Simulation summary

Within DFT-PBEsol, Ga2Sc2YN5 (R-3m) (remark: without LO-TO splitting) is found to have a maximum zone-center phonon frequency (no LO-TO splitting) of 638 cm-1.
Within DFT-HSE06, CoRh4 (I4/m) (remark: without LO-TO splitting) is found to have a maximum zone-center phonon frequency (no LO-TO splitting) of 241 cm-1.
Sn2AlCuO6 (R3) was studied in MACE-MPA-0 (machine-learned potential), where its bulk modulus B equals 166 GPa.
Sc3VO4Cl4 (Fmm2) was studied in rVV10, where its ΔEf equals -2.86 eV/atom.
Zn2HgMg2Se5 (I-4m2) was studied in PET-MAD-S 1.6+D3(BJ) (machine-learned potential), where its bulk modulus B equals 54 GPa.
PbHf2GeO8 (Cmmm) was studied in DFT (LDA) (remark: doubtful: it includes the strain energy of another functional's geometry), where its ΔEf equals -2.67 eV/atom.
Ga2Se5 (I4/m) was studied in rSCAN (remark: doubtful: it includes the strain energy of another functional's geometry), where its ΔEf equals -0.46 eV/atom.
Within DFT (LDA), Sn3NiCo2 (C2/m) is found to have a density of states N(E) averaged over approximately EF ± 0.2 eV of 0.699 states/eV per atom.
Within r2SCAN+D3(BJ)-ATM, RbKH2F4 (I422) (at 2 GPa) is found to have an ε(0) of 5.7.
CuAu-ordered copper aluminum selenide (-1.6% uniaxial strain along [110]) was studied in TASK (remark: doubtful: the cell may not be fully relaxed), where its calculated VBM–CBM gap equals 2.57 eV. Experiment gives unstrained CuAlSe2 (I-42d) a band gap of 2.67 eV (direct).
Pt2Mo5W (P-4m2) was studied in PBEsol+DMFT, where its largest paramagnetic-state d-shell local moment at long times equals 0.141 μB, its largest instantaneous d-shell magnetic moment equals 1.776 μB and its mass enhancement m*/m equals 1.105.
Within MS-PBEl, Ga5InAs6 (R3) is found to have a harmonic average of the effective mass of holes over crystal directions of 0.066 m0.
AlCdPSe (R3m) was studied in PET-OMAD-S (machine-learned potential), where its elastic stiffness constant C44 equals 25.21 GPa, its ν (Hill average) equals 0.311, its vL (polycrystal) equals 4.882 km s⁻¹, its speed of sound (shear waves, polycrystal) equals 2.555 km s⁻¹ and its θD from the mean sound velocity equals 296.4 K.
Al2NP (R3m) (-1.5% biaxial strain in the (0001) plane) was studied in DFT-HSE06, where its volume per atom equals 14.6 Å3/atom.
In2C3N6 (C2/m) was studied in GW (G₀W₀@r2SCAN), where its calculated direct band gap equals 2.978 eV.
Ag2Ba2SeTeBr2 (P4mm) was studied in DFT-HSE06, where its ΔEf equals -1.48 eV/atom.
ZnCaK2F6 (Fm-3m) was studied in PET-MAD-S 1.6 (machine-learned potential), where its Voigt–Reuss–Hill shear modulus equals 29.35 GPa, its Young's modulus (Voigt–Reuss–Hill average) equals 76.62 GPa, its elastic stiffness constant C11 equals 129.1 GPa, its elastic stiffness constant C12 equals 33.85 GPa, its elastic stiffness constant C44 equals 21.01 GPa and its ν (Hill average) equals 0.305.
β-CuPd was studied in AM05+SOC, where its calculated VBM–CBM gap equals 0.00 eV. In experiments on it, the band gap is 0 eV (metallic, no gap).
GeSb2Se2Te2 (R-3m) (-1% biaxial strain in the (10-10) plane) was studied in PET-OMat-S (machine-learned potential), where its strain-induced change in total energy equals 1.106 meV/atom and its mean in-plane stress (negative in compression) equals -0.598 GPa.
titanium orthosilicate (P2/c) was studied in M05, where its calculated direct band gap equals 5.087 eV.
Within MACE-MPA-0 (machine-learned potential), Al3In3Sb2As4 (P3m1) (-2% biaxial strain in the (11-20) plane) is found to have a strain-induced change in total energy of 7.257 meV/atom and a mean in-plane stress (negative in compression) of -2.067 GPa.
Al2In4PSb5 (P3m1) (-1.5% biaxial strain in the (0001) plane) was studied in DFT-r2SCAN (remark: without LO-TO splitting), where its maximum zone-center phonon frequency (no LO-TO splitting) equals 339 cm-1.
Within DFT (LDA), K2RbCsOI2 (I4mm) is found to have a lowest optical phonon frequency at Γ (imaginary shown as negative) of 35.10 cm-1.
Within DFT-PBEsol, Ca3AsIBr2 (P4/mmm) is found to have a harmonic average of the effective mass of holes over crystal directions of 0.320 m0, a Voigt–Reuss–Hill shear modulus of 22.84 GPa, a Young's modulus (Voigt–Reuss–Hill average) of 56.56 GPa, an elastic stiffness constant C11 of 83.03 GPa and an elastic stiffness constant C12 of 9.35 GPa.